Task: estimate the DFT-PBE result for FeLiO7P2 (P21) (remark: not the ground state).
Answer: net spin moment 0.45 μB per atom

Task: estimate the WC result for Mg2SSe (P4/mmm) (+0.75% uniaxial strain along [110]).
Answer: harmonic mean of the directional hole effective masses 0.409 m0

Q: What does DFT (LDA) give for an isolated sheet of CrTe2 (uniaxial strain εxx = -1.6%, x ∥ shortest lattice vector)?
A: The net spin moment is 0.79 μB per atom.

Task: estimate the DFT-PBE result for AlGa2N3 (Cm) (under uniaxial strain of -1.5% in the [100] direction).
Answer: harmonic mean of the directional hole effective masses 0.555 m0, E(ε) − E(0) 2.259 meV per atom and uniaxial stress σ (positive in tension) -4.208 GPa

Q: What does DFT-r2SCAN give for TiTaRu2 (P4/mmm) (at 8 GPa)?
A: The calculated band gap Eg is 0.00 eV.

Q: What does DFT-PBEsol give for CoNi2Pd (C2/m) (under uniaxial strain of +1% in the [100] direction)?
A: The atomic volume is 11.6 Å³/atom.

Q: What does DFT-r2SCAN give for LiTaO3 (P4/mbm)?
A: The calculated band gap Eg is 2.88 eV.
Experimentally, LiTaO3 (R3c) has a band gap of 4.7 eV.

Task: estimate the rev-vdW-DF2 result for O3PbZr (P4mm) (remark: doubtful).
Answer: theoretical density 7.846 g/cm³ and cell length c 4.266 Å
Experiment gives O3PbZr (Pbam) a density of 8.3 g/cm³.

Q: What does DFT-PBEsol give for WCu (P4/nmm)?
A: The E_form is 0.35 eV per atom.

Q: What does DFT-PBEsol give for ordered AlP0.5As0.5 (P3m1) (biaxial ε∥ = -4.5%, (11-20) plane)?
A: The atomic volume is 20.5 Å³/atom.

Q: What does DFT (LDA) give for AlGaIn2O6 (Cm) (biaxial ε∥ = +1%, (001) plane)?
A: The average electron effective mass is 0.23 m0.

Task: estimate the AM05 result for Ir3O8Ru (R-3) (biaxial ε∥ = -1.6%, (0001) plane) (remark: doubtful).
Answer: DOS near EF (about ±0.4 eV) 0.567 states/eV per atom

Q: What does DFT-HSE06 give for Cd4SSe2Te (P3m1) (biaxial ε∥ = -1%, (0001) plane)?
A: The calculated band gap Eg is 0.58 eV.

Q: What does PBEsol+D3(BJ) give for Na2Ga2Se3Te (P3m1) (remark: doubtful: it includes the strain energy of another functional's geometry)?
A: The E_form is -0.12 eV per atom.

Q: What does DFT-PBE give for La3YO6 (P3m1) (+1% biaxial strain in the (0001) plane, other dimensions held)?
A: The E(ε) − E(0) is 2.881 meV per atom and the average in-plane stress (tensile positive) is 3.008 GPa.

Task: estimate the HSE06@PBE result for α-BLiO2 (under 4 GPa).
Answer: calculated Eg^dir 8.259 eV
In experiments on BLiO2 (P21/c) at ambient pressure, the optical gap is 7.56 eV (vacuum-UV transmission cutoff).

Task: estimate the PBE0 result for diaspore (AlHO2) (Pnma).
Answer: calculated band gap Eg 8.45 eV

Q: What does DFT-PBEsol give for BCNd (I4mm)?
A: The net spin moment is 0.96 μB per atom.

Q: What does DFT-HSE06 give for OP2Si2 (Cmc21)?
A: The calculated Eg^dir is 2.527 eV.

Q: What does DFT-r2SCAN give for BrCs2F6Se (Fm-3m)?
A: The lattice parameter a is 9.637 Å, the theoretical density is 3.998 g/cm³ and the nearest-neighbor distance averaged over all atoms is 2.307 Å.

Q: What does DFT (LDA) give for As4Hf3 (I-43d)?
A: The DOS near EF (about ±0.4 eV) is 0.215 states/eV per atom.

Q: What does GFN1-xTB (tight binding) give for ordered WS1.5Se0.5 (P-3m1) (ordered P-3m1 structure with 5% unlike-atom pairs)?
A: The atomic volume is 17.5 Å³/atom.

Q: What does DFT-PBE give for O3Ti2 (R-3m)?
A: The E_form is -2.54 eV per atom.
Experiment gives O3Ti2 (s-A (low-temperature), R-3c) a formation enthalpy of -1520.8 kJ/mol (298 K).

Task: estimate the SevenNet-l3i5 (machine-learned potential) result for PdS6Sb2 (C2/m) (remark: doubtful: it includes the strain energy of another functional's geometry).
Answer: E_form -0.08 eV per atom